Calculated properties

As measured, WS2 (3-layer polytype, R3m) has an optical gap of 1.7 eV (nanostructure, 2 layers, photoluminescence).
Q: What does HSE06@PBE give for a sheet of 3R-tungsten disulfide (R3m, rhombohedral) (2 monolayers)?
A: The calculated bandgap is 1.89 eV.